Calculated properties

| Formula | Symmetry | System | Functional | Remark | Result | measured |
|---|---|---|---|---|---|---|
| TiTaRu2 | No. 123 | - | LDA | - | DOS within ~0.2 eV of EF 0.825 states/eV per atom; mean Fermi speed 3.238 10⁵ m/s | - |
| B2 CoGa | Pm-3m | - | PBEsol | - | DOS within ~0.2 eV of EF 0.591 states/eV per atom; mean Fermi speed 2.620 10⁵ m/s; Drude ħω_p (rms average over x, y and z) 4.246 eV; mean ρ0 × λ over crystal directions 13.82 10⁻¹⁶ Ω m² | - |
| CuY | No. 221 | - | PBE | - | DOS within ~0.2 eV of EF 0.601 states/eV per atom; mean Fermi speed 5.690 10⁵ m/s; Voigt–Reuss–Hill shear modulus 35.17 GPa; Hill-averaged Young's modulus 90.36 GPa; c11 114.1 GPa; c12 47.79 GPa | C11 116 GPa, C12 48.4 GPa (300 K, experiment quoted from Morris et al. 2004) |
| hcp cadmium metal | No. 194 | +1.5% biaxial strain in the (10-10) plane, other dimensions held | r2SCAN | doubtful | DOS within ~0.2 eV of EF 0.228 states/eV per atom; strain energy per atom 3.336 meV atom⁻¹ | - |
| A7 antimony | - | -0.5% uniaxial strain along [1-100] | PBEsol | doubtful | DOS within ~0.2 eV of EF 0.085 states/eV per atom | - |
| PtAl | No. 141 | on the lattice of PtCu | WC | - | DOS within ~0.2 eV of EF 0.237 states/eV per atom; mean Fermi speed 8.816 10⁵ m/s | - |
| fluorite-type lanthanum dihydride | No. 225 | +2% biaxial strain in the (001) plane | PBEsol | - | DOS within ~0.2 eV of EF 0.325 states/eV per atom; mean Fermi speed 4.990 10⁵ m/s; Drude ħω_p (rms average over x, y and z) 3.891 eV; intraband plasma frequency ωp (E ∥ ab) 3.809 eV; free-carrier plasma energy in the c direction 4.049 eV; mean ρ0 × λ over crystal directions 16.95 10⁻¹⁶ Ω m² | LaH2 (Fm-3m): plasma energy 3.88 eV (film, ellipsometry) |
| Hf2NbCN2 | No. 156 | - | PBEsol | - | DOS within ~0.2 eV of EF 0.290 states/eV per atom; Voigt–Reuss–Hill shear modulus 183.4 GPa; Hill-averaged Young's modulus 452.3 GPa; c11 515.6 GPa; c12 143.6 GPa; c13 187.3 GPa | - |
| NbRuRhAl | No. 99 | - | r2SCAN+SOC | - | DOS within ~0.2 eV of EF 0.597 states/eV per atom; mean Fermi speed 4.203 10⁵ m/s | - |
| A15 Ti3Sb | - | - | MS2 | - | DOS within ~0.2 eV of EF 1.561 states/eV per atom | - |
| L11 PtCu | R-3m | - | r2SCAN | - | DOS within ~0.2 eV of EF 0.389 states/eV per atom; mean Fermi speed 7.971 10⁵ m/s; Drude ħω_p (rms average over x, y and z) 7.219 eV; intraband plasma frequency ωp (E ∥ ab) 8.090 eV; free-carrier plasma energy in the c direction 5.043 eV; mean ρ0 × λ over crystal directions 8.100 10⁻¹⁶ Ω m² | - |
| NaTl-type LiZn | No. 227 | - | PBE | - | DOS within ~0.2 eV of EF 0.315 states/eV per atom; mean Fermi speed 9.955 10⁵ m/s | - |
| A15 V3Pt | No. 223 | - | LDA | - | DOS within ~0.2 eV of EF 1.306 states/eV per atom | - |
| perovskite-type LuRh3B | - | - | r2SCAN | - | DOS within ~0.2 eV of EF 0.642 states/eV per atom; Drude ħω_p (rms average over x, y and z) 3.707 eV; mean ρ0 × λ over crystal directions 12.49 10⁻¹⁶ Ω m² | - |
| lanthanum hexaboride (LaB6) | No. 221 | +1% uniaxial strain along [001] | PBE | - | DOS within ~0.2 eV of EF 0.120 states/eV per atom | - |
| lanthanum aluminum germanide (LaAlGe) | No. 109 | +3.6% biaxial strain in the (001) plane, other dimensions held | PBEsol | - | DOS within ~0.2 eV of EF 0.288 states/eV per atom; Drude ħω_p (rms average over x, y and z) 1.730 eV; intraband plasma frequency ωp (E ∥ ab) 1.817 eV; free-carrier plasma energy in the c direction 1.542 eV; mean ρ0 × λ over crystal directions 72.97 10⁻¹⁶ Ω m²; ab-plane ρ × λ 65.87 10⁻¹⁶ Ω m² | - |
| B2 MgAg | - | at 5 GPa | PBEsol | - | DOS within ~0.2 eV of EF 0.275 states/eV per atom; mean Fermi speed 12.98 10⁵ m/s; Drude ħω_p (rms average over x, y and z) 8.669 eV; mean ρ0 × λ over crystal directions 8.885 10⁻¹⁶ Ω m² | - |
| L12 ScIn3 | - | - | AM05 | doubtful | DOS within ~0.2 eV of EF 0.515 states/eV per atom; mean Fermi speed 5.844 10⁵ m/s | - |
| HfMoN2 | No. 187 | - | PBEsol | - | DOS within ~0.2 eV of EF 0.612 states/eV per atom; mean Fermi speed 2.791 10⁵ m/s; Voigt–Reuss–Hill shear modulus 133.1 GPa; Hill-averaged Young's modulus 349.4 GPa; c11 500.9 GPa; c12 202.8 GPa | - |
| rhodium aluminide (RhAl) | No. 194 | - | LDA | - | DOS within ~0.2 eV of EF 0.644 states/eV per atom | - |
| γ-titanium aluminide | - | at 6 GPa | vdW-DF-cx | - | DOS within ~0.2 eV of EF 0.880 states/eV per atom; mean Fermi speed 3.758 10⁵ m/s; Drude ħω_p (rms average over x, y and z) 5.061 eV; intraband plasma frequency ωp (E ∥ ab) 5.235 eV; free-carrier plasma energy in the c direction 4.694 eV; mean ρ0 × λ over crystal directions 8.370 10⁻¹⁶ Ω m² | - |
| ZrWGe2 | No. 187 | - | optB88-vdW | - | DOS within ~0.2 eV of EF 0.899 states/eV per atom; mean Fermi speed 3.698 10⁵ m/s | - |
| NiH | Fm-3m | - | PBE | - | DOS within ~0.2 eV of EF 0.420 states/eV per atom; mean Fermi speed 4.071 10⁵ m/s; Voigt–Reuss–Hill shear modulus 67.30 GPa; Hill-averaged Young's modulus 181.5 GPa; c11 272.6 GPa; c12 163.3 GPa | - |
| Cd3Se2Te | No. 164 | - | AM05 | - | DOS within ~0.2 eV of EF 0.222 states/eV per atom | - |